crystal	symmetry	system	measured	method	remark	result
AlRuO3	Pm-3m	-	-	revPBE	not the ground state; doubtful	net magnetization 0.98 μB/atom
paratellurite (tellurium(IV) oxide)	-	-	optical gap 3.75 eV (α)	DFT-PBE	-	theoretical band gap E_g 2.80 eV
WMoN₂	P-6m2	-1% biaxial strain in the (0001) plane	-	BLYP	-	V/N 10.6 Å3/atom
Cu3Se2	Cmm2	-3.6% biaxial strain in the (001) plane, other dimensions held	-	PET-MAD-S 1.6 (machine-learned potential)	-	elastic strain energy 25.03 meV/atom; mean in-plane normal stress in the tension-positive convention -6.970 GPa
GeSi₂	I-4m2	+1% uniaxial strain along [001]	-	DFT-PBE	-	theoretical E_g^dir 0.665 eV
PbZrO3	P4mm	on the lattice of PbTiO3	-	DFT (LDA)	-	directional harmonic mean hole mass ⟨1/m_h*⟩⁻¹ 0.407 m0
CaSrGe₂O₆	P4/mmm	-	-	PBE+D3(BJ)	-	C44 135.0 GPa
Ta₃VO₁₀	Pm	at 3 GPa	-	LAK	-	theoretical E_g^dir 2.123 eV
Ta5W5N12	P321	-	-	WC	doubtful: it includes the strain energy of another functional's geometry	heat of formation -1.04 eV per atom
Ba₃FeN₃	P6₃/m	-4.5% biaxial strain in the (0001) plane	-	r2SCAN+rVV10	-	theoretical band gap E_g 0.31 eV
scandium orthoaluminate	C2/m	-0.75% biaxial strain in the (001) plane	unstrained ScAlO3 (Pnma): volume 9.30 Å³/atom (293 K, diffraction)	DFT-PBE	-	V/N 10.6 Å3/atom
SnSiO₄	Cmmm	-1.5% biaxial strain in the (001) plane	-	DFT (LDA)	-	theoretical band gap E_g 2.67 eV